Computed values

BCT-ZnO was studied in DFT (PBE) (remark: without LO-TO splitting), where its highest Γ-point phonon frequency equals 550 cm⁻¹. When ZnO (P63mc) is measured, the highest zone-centre phonon is 551.7 cm⁻¹ (single crystal, 10 K, inelastic neutron scattering).

Within PET-MAD-S 1.6 (machine-learned potential), cubic TaSTe (space group F-43m) (remark: doubtful: the cell is unstable against strain in DFT) is found to have a stiffness matrix element C11 of 53.85 GPa, a stiffness matrix element C12 of 38.93 GPa and a stiffness matrix element C44 of -1.86 GPa.

Within revPBE, rhombohedral Cd2BiTaO6 (space group R-3) (remark: doubtful) is found to have a hole effective mass m_h* harmonically averaged over directions of 0.713 m0.

Within vdW-DF-C09, monoclinic ordered Zr0.25Ti0.75O2 (space group Cm) ((010)-plane biaxial strain: +3%, cell clamped out of plane) is found to have a computed E_gap of 2.49 eV.

monoclinic ordered W0.5Mo0.5SSe (space group Cm) (-0.8% axial strain in the [010] direction) was studied in PET-MAD-S 1.6+D3(BJ) (machine-learned potential), where its strain energy per atom equals 0.835 meV atom⁻¹ and its uniaxial stress (tension positive) equals -1.664 GPa.

monoclinic HfWTi2Si4 (space group Pm) was studied in PET-MAD-S 1.6 (machine-learned potential) (remark: without LO-TO splitting), where its highest Γ-point phonon frequency equals 454 cm⁻¹.

Within DFT-LDA, trigonal ordered HfS0.5Se1.5 (space group P-3m1) (P-3m1 ordering, 25% unlike pairs) (remark: doubtful: it includes the strain energy of another functional's geometry) is found to have a heat of formation of -1.49 eV per atom.

tetragonal Na2NiO2 (space group I4/mmm) was studied in MACE-MPA-0 (machine-learned potential) (remark: not the ground state), where its compression modulus equals 41 GPa.

monoclinic Na2CaSnO4 (space group C2/m) (-1.6% (010) biaxial strain) was studied in DFT-LDA, where its avg. in-plane stress (+ = tension) equals -3.036 GPa.

Within DFT (PBE), monoclinic BaSb2 (space group P2_1/m) (-3% axial strain in the [010] direction) (remark: doubtful) is found to have a density of states within about 0.2 eV of the Fermi energy of 0.122 states/eV per atom.

Within DFT (PBE), hexagonal ordered Cd0.5Zn0.5S (space group P6_3mc) (P3m1 ordering, 50% unlike pairs) is found to have a V/N of 22.9 Å^3/atom.

KLaTiNbO6 (space group F-43m) was studied in DFT (PBE), where its V/N equals 12.7 Å^3/atom.

hexagonal ordered Hf2In0.5Al0.5C (space group P-6m2) was studied in DFT (PBE), where its heat of formation equals -0.73 eV per atom.

Within DFT (PBE), tetragonal Sr2SbVO6 (space group P4/mmm) is found to have a magnetic moment of 0.15 μ_B/atom.

hexagonal Pd4GePb (space group P-6m2) was studied in SevenNet-l3i5 (machine-learned potential), where its stiffness matrix element C44 equals 12.35 GPa.

cubic ordered AlAs0.5P0.5 (space group F-43m) was studied in LAK, where its hole effective mass m_h* harmonically averaged over directions equals 0.329 m0.

rhombohedral ordered In0.5Ga0.5AlO3 (space group R3) ((0001)-plane biaxial strain: +1.6%, cell clamped out of plane) was studied in MACE-MPA-0+D3(BJ) (machine-learned potential), where its strain energy per atom equals 8.159 meV atom⁻¹ and its avg. in-plane stress (+ = tension) equals 8.030 GPa.

tetragonal Sr2AlFeO6 (space group P4/mmm) was studied in rVV10, where its magnetic moment equals 0.33 μ_B/atom.

NiSnS2 (space group P-3m1) was studied in DFT (PBEsol), where its heat of formation equals -0.30 eV per atom.

monoclinic ordered In0.75Al0.25N (space group C2/m) was studied in PET-OMAD-S (machine-learned potential), where its V/N equals 11.6 Å^3/atom.

Within EAM (force field), Ni2Al5 (space group P63/mmc) (remark: doubtful: it relaxed to a cell whose proportions differ from the given one's by over 8%) is found to have a compression modulus of 86 GPa.

rhombohedral CdZnAsBr (space group R3m) was studied in PBE+D3(BJ), where its V/N equals 28.5 Å^3/atom.

Within PET-OMat-S (machine-learned potential), trigonal ordered W0.5Mo0.5N (space group P3m1) is found to have a V/N of 11.9 Å^3/atom.

Within SevenNet-0 (machine-learned potential), tetragonal ordered InP0.2As0.8 (space group I-4) (+1% (001) biaxial strain) (remark: without LO-TO splitting) is found to have a highest Γ-point phonon frequency of 279 cm⁻¹.

low cristobalite (SiO2) (+1% axial strain in the [110] direction) was studied in DFT (PBE), where its V/N equals 15.5 Å^3/atom. Measurements on unstrained SiO2 (P41212) find a volume of 14.40 Å³/atom (338 K, diffraction).

orthorhombic LaZrNO2 (space group Pmma) was studied in r2SCAN meta-GGA, where its cell parameter a equals 5.995 angstrom, its b equals 3.989 angstrom, its lattice constant c equals 6.041 angstrom, its calculated density equals 6.349 g/cm³, its average nearest-neighbour interatomic distance equals 2.157 angstrom and its shortest center-to-vertex distance in the La coordination polyhedron equals 2.412 angstrom.

Within DFT (PBEsol), LiNbO3 (space group C2/m) (remark: doubtful: it includes the strain energy of another functional's geometry) is found to have a heat of formation of -2.60 eV per atom. In experiments on LiNbO3 (R3c), the formation enthalpy is -1338 kJ/mol.

Within revPBE, orthorhombic FePdPtNi (space group Pmmm) is found to have a density of states within about 0.2 eV of the Fermi energy of 0.823 states/eV per atom, an average Fermi velocity of 3.238 10⁵ m/s, a spin polarisation near the Fermi level of -54.50 % and a largest single-site spin moment (m_max) of 3.196 μ_B.

Within r2SCAN meta-GGA, WO3 (space group Pm-3m) is found to have a V/N of 13.8 Å^3/atom. Experiment gives WO3 (P21/c) a volume of 13.24 Å³/atom (diffraction).

An isolated sheet of CaSnF2I2 was studied in HSE06 hybrid DFT (remark: doubtful: the step to a band edge, which was taken from another method's bands, may not hold here), where its computed E_gap equals 3.42 eV.

Within DFT-LDA, B2 MnNi (space group Pm-3m) (remark: not the ground state) is found to have a density of states within about 0.4 eV of the Fermi energy of 1.047 states/eV per atom and a largest single-site spin moment (m_max) of 2.774 μ_B.

Within DFT (PBE), half-Heusler ZrCoBi is found to have a V/N of 20.1 Å^3/atom.